trigonal WCrPN in P3m1, #156 by PBE (remark: doubtful) → volume 11.3 Å³/atom
tetragonal ordered Hf$_{0.5}$Zr$_{0.5}$GeO$_{4}$ in I$\bar{4}$, #82 by PBEsol → volume 10.3 Å³/atom
monoclinic Si$_{4}$Ge$_{3}$C in Cm, #8 by PET-MAD-S 1.6 (machine-learned potential) → volume 18.1 Å³/atom
monoclinic Sn$_{6}$Ge$_{8}$Si$_{3}$C$_{3}$ in Pm, #6 by PBEsol → volume 21.8 Å³/atom
tetragonal Ti$_{3}$Pt$_{2}$NiGe$_{3}$ in I$\bar{4}$m2, #119 by PBE → volume 17.0 Å³/atom
trigonal ordered Ge$_{0.5}$SiSn$_{0.5}$C in P3m1, #156 by PET-OMAD-S (machine-learned potential) → volume 15.3 Å³/atom
alpha-quartz-type GaAsO$_{4}$ by r²SCAN → volume 13.8 Å³/atom; vs measured: volume 13.61 Å³/atom (173 K, diffraction)
cubic ordered Hf$_{0.75}$Zr$_{0.25}$N in Pm$\bar{3}$m, #221 by PET-OMAD-S (machine-learned potential) → volume 11.5 Å³/atom
beta-Sn3N4 in P63/m by PBE → volume 17.2 Å³/atom
monoclinic ordered CdTe$_{0.5}$S$_{0.5}$ in Cm, #8 by MACE-MPA-0 (machine-learned potential) → volume 31.0 Å³/atom
tetragonal CuIn$_{2}$PS$_{2}$ in I$\bar{4}$m2, #119 by PBE+D3(BJ) → volume 22.9 Å³/atom
CaPd2As2 in P4/mmm by r²SCAN → volume 19.2 Å³/atom